Calculated properties

formula & space group & system & functional & remark & result & lab value \\
\hline
MgVRuCo & F$\bar{4}$3m, no. 216 & $\mathrm{Mg_{Co}}^{0}$ center, cell size N$_{atoms}$ = 32 & r²SCAN & doubtful: the average over energy may be far from the value at the Fermi level itself, and can even change the other way & density of states within about 0.4 eV of the Fermi level 0.386 states/eV per atom & - \\
Ga5Al3P8 & Pmm2 & - & mBEEF & - & calculated widest gap near the Fermi level 2.057 eV; calculated gap between filled and empty levels 2.057 eV & - \\
Mg3RhIn3 & P63/mmc & Zn substituting for In, 1 in 12 & r²SCAN & - & substitution energy 0.36 eV & - \\
Sr$_3$PSb & Pmmn, no. 59 & - & PET-MAD-S 1.6+D3(BJ) (machine-learned potential) & - & volume 33.7 Å³ per atom & - \\
CaScS$_2$ & R$\bar{3}$m, no. 166 & $\mathrm{N_{i}}^{0}$ center, cell size N$_{atoms}$ = 28 & r2SCAN+D3(BJ)-ATM & - & density of states within about 0.4 eV of the Fermi level 0.326 states/eV per atom & - \\
SbSeCl & R-3m & - & HSE06+D3(BJ) & - & calculated widest gap near the Fermi level 1.277 eV; calculated gap between filled and empty levels 1.277 eV & - \\
ordered Sr$_{0.5}$Ca$_{0.5}$Ga (010) & Amm2, no. 38 & 8.2 Å slab & vdW-DF3-opt1 & - & density of states within about 0.2 eV of the Fermi level 0.661 states/eV per atom & - \\
MgAg3 & P63/mmc & (0001) surface, 7.1 Å film & AM05 & - & work function 4.00 eV & - \\
Ni$_3$In & P6$_3$/mmc, no. 194 & - & optB88-vdW & - & calculated band gap 0.00 eV & band gap = 0 eV (a metal, no gap) \\
CuSnSb (11$\bar{2}$0) & P3m1, no. 156 & 8.1 Å slab & LDA & - & density of states within about 0.2 eV of the Fermi level 0.617 states/eV per atom & - \\
Ca5LaN4 & C2/m & (100) surface, 22.7 Å film & LDA & - & work function 3.10 eV & - \\
HfZr3Ti4N4 & Pm & - & HSE & - & density of states within about 0.4 eV of the Fermi level 0.362 states/eV per atom & - \\